First-principles data

Crystal	Symmetry	Case	measured	Method	Remark	Result
SnNb2O6	#164	at a pressure of 4 GPa	-	PBE0@PBE	-	calculated direct gap E_g,dir 2.977 eV
Zr2TiO6	P-3m1	-	-	DFT-r2SCAN	doubtful: it includes the strain energy of another functional's geometry	ΔH_f -3.51 eV/atom
HfTi2C3	C2/m	-1% uniaxial strain along [100]	-	DFT-PBE	-	mean atomic volume 11.0 Å³/atom
ordered In0.125Ga0.125Al0.75N	#6	uniaxial strain ε = +2.4% along [010]	-	DFT-PBEsol	-	calculated direct gap E_g,dir 2.544 eV
FeRu	#8	biaxially strained by +1% in the (001) plane	-	DFT-PBEsol	doubtful	lattice parameter along the a axis 8.534 Å; b-axis length 2.599 Å; c-axis length 7.089 Å; D_calc 10.97 g/cc; average nearest-neighbor distance 2.497 Å; shortest bond length from Fe to its first coordination sphere 2.479 Å
Ni2PtFe	#12	-	-	optB86b-vdW	doubtful: it includes the strain energy of another functional's geometry	ΔH_f -0.06 eV/atom
cubic perovskite RuSrO3	-	-	RuSrO3 (Pnma): band gap 0 eV (a metal, no gap)	rSCAN	-	calculated band gap E_g 0.00 eV
K2SeBr6	Fm-3m	+1% uniaxial strain along [111]	-	DFT-PBE	doubtful	effective mass of electrons 0.39 m_0
high-pressure clinoenstatite (MgSiO3)	C2/c	-	MgSiO3 (enstatite, Pbca): density 3.19 g/cm³	DFT-PBEsol	-	D_calc 3.293 g/cc; average nearest-neighbor distance 1.707 Å; lattice parameter along the a axis 9.389 Å; b-axis length 8.824 Å; c-axis length 5.000 Å; β angle of the conventional unit cell 102.1 °
NaLiTa2S6	R32	at 5 GPa	-	PET-OMAD-S+D3(BJ) (machine-learned potential)	-	mean atomic volume 18.1 Å³/atom
WIn6O12	#148	biaxially strained by +4.5% in the (0001) plane	unstrained WIn6O12 (R-3): volume 12.19 Å³/atom (diffraction)	DFT-PBEsol	-	mean atomic volume 12.9 Å³/atom
W2TiMoSe8	Pmm2	at 1 GPa	-	r2SCAN+D3(BJ)	-	mean atomic volume 20.4 Å³/atom
WRe3O12	Pmm2	-	-	rVV10	-	mean atomic volume 12.6 Å³/atom
NbO2	C2/m	+2.25% biaxial strain in the (001) plane, other dimensions held	-	DFT-PBE	-	average nearest-neighbor distance 1.966 Å; shortest bond length from Nb to its first coordination sphere 1.789 Å; first-shell Nb bond distance (max.) 2.591 Å
PbSnSbBi	#160	-	-	AM05	doubtful: it relaxed to a cell whose proportions differ from the given one's by over 8%	mean atomic volume 34.3 Å³/atom
Al6Se5S	-	sheet	-	HSE06@PBE	-	calculated band gap E_g 2.75 eV
MnSe	#194	-	-	MS2	not the ground state	electronic DOS g(E_F) 0.561 states/eV per atom; average v_F 3.415 10⁵ m/s; spin polarization ratio near the Fermi energy 24.44 %; largest atomic spin magnetic moment 4.293 μB
ordered InTe0.25Se0.5S0.25	#8	-	-	HSE06@PBE	-	calculated direct gap E_g,dir 0.667 eV
AlGa5N6	#157	+4.5% biaxial strain parallel to (0001), zero out-of-plane strain	-	DFT-PBEsol	-	average nearest-neighbor distance 1.968 Å; shortest bond length from Al to its first coordination sphere 1.927 Å; first-shell Al bond distance (max.) 1.959 Å
PdTa2S6	#12	uniaxial strain ε = -1.5% along [010]	-	PBE+D3(BJ)	-	first-shell Ta bond distance (max.) 2.601 Å; strain averaged over the two transverse directions 0.287 %
Pt6Si2Ge	#174	[0001]–[11-20] shear strain: +5.4%	-	DFT-PBEsol	-	average nearest-neighbor distance 2.454 Å; shortest bond length from Ge to its first coordination sphere 2.423 Å; first-shell Ge bond distance (max.) 2.427 Å
SiC	#156	-	SiC (3-layer polytype, F-43m): Debye temperature 1110 K (calorimetric, T→0 limit from published cryogenic heat capacities); SiC (phase not stated): longitudinal speed of sound 11800 m/s (ceramic, 1.8% porosity), transverse speed of sound 7485 m/s (ceramic)	DFT-PBEsol	-	isotropic aggregate V_P 12.09 km s⁻¹; speed of sound (shear waves, polycrystal) 7.606 km s⁻¹; θ_D from elastic constants 1144 K
Mo2Nb2CO3	#156	-	-	DFT-PBEsol	-	mean atomic volume 10.8 Å³/atom
half-Heusler SnNiTi	#216	-	bulk modulus 124.9 GPa	SevenNet-0+D3(BJ) (machine-learned potential)	-	incompressibility 127 GPa